{"compound": "rutile SnO2", "space_group": "P4_2/mnm", "system": "(100) slab, 4.8 Å thick film", "method": "DFT-PBEsol", "ionisation energy [eV]": 8.05, "measured": "SnO2 (rutile, P42/mnm): ionisation energy = 8.5 eV"}
{"compound": "GaAlNP", "space_group": "P3m1", "system": "(11-20) surface, 10.6 Å film", "method": "DFT (LDA)", "ionisation energy [eV]": 5.24}